First-principles data

formula, space group, case, functional, result, experimental value
hexagonal SiO2, "P6322, hexagonal", -, PBE, calculated VBM–CBM gap 5.44 eV, "SiO2 (α-quartz, P3121): band gap = 8.9 eV"
monoclinic Cs2LiGaH4F2, "C2/m, monoclinic", "ε_[001] = +2%, uniaxial", PBEsol, lattice parameter a 10.61 Å; cell parameter along the b axis 6.008 Å; c-axis length 5.056 Å; density ρ 3.963 g cm⁻³; mean nearest-neighbour (NN) spacing 2.045 Å; shortest H–neighbor distance in the first coordination shell 1.725 Å, -
1T-TiSe2, P-3m1, at 3 GPa, LDA, average volume per atom 18.8 Å3/atom, TiSe2 (P-3m1) at ambient pressure: volume = 21.60 Å³/atom (diffraction)
hexagonal AuCo2Sn, "P-6m2, hexagonal", -, PBEsol, average volume per atom 16.3 Å3/atom, -
10H-ZnS, -, -, PBEsol, lattice parameter a 3.789 Å; c-axis length 30.96 Å; density ρ 4.204 g cm⁻³; mean nearest-neighbour (NN) spacing 2.320 Å; shortest Zn–neighbor distance in the first coordination shell 2.320 Å; longest Zn bond length in the first coordination shell 2.325 Å, "a = 3.824, c = 31.2 Å (wurtzite 10H); ZnS (wurtzite, P63mc): density = 4.1 g/cm³ (synthetic)"
Ba2TiSnO6, P4/mmm, +2.4% uniaxial strain along [001], rigid-ion Morse (force field), average volume per atom 13.6 Å3/atom, -
trigonal Cu2SSe, "P3m1, trigonal", "(0001) biaxial strain, ε = -2.25%", PBEsol, average volume per atom 17.1 Å3/atom, -
orthorhombic Fe3Pt3Pd2Ni4, "Pmm2, orthorhombic", [010]–[100] shear strain: +1.12%, PBE, mean nearest-neighbour (NN) spacing 2.575 Å; shortest Fe–neighbor distance in the first coordination shell 2.482 Å; longest Fe bond length in the first coordination shell 2.774 Å, -
orthorhombic Mg6CdZnSe8, "Cmmm, orthorhombic", "(100) biaxial strain, ε = -0.5%", SCAN, calculated VBM–CBM gap 0.80 eV, -
rhombohedral Fe2Ni5, "R-3m, rhombohedral", "(11-20) biaxial strain, ε = -0.75%", r²SCAN, DOS within ~0.2 eV of EF 0.979 states/eV per atom; spin polarization near the Fermi level -72.11 %; largest single-site spin moment (m_max) 2.779 Bohr magnetons, -
hexagonal CaZnO2, "P-6m2, hexagonal", -, MACE-MPA-0 (machine-learned potential), average volume per atom 14.3 Å3/atom, -
GeI2, -, nanosheet, PBEsol, average in-plane Young's modulus of the sheet 24.90 N/m, -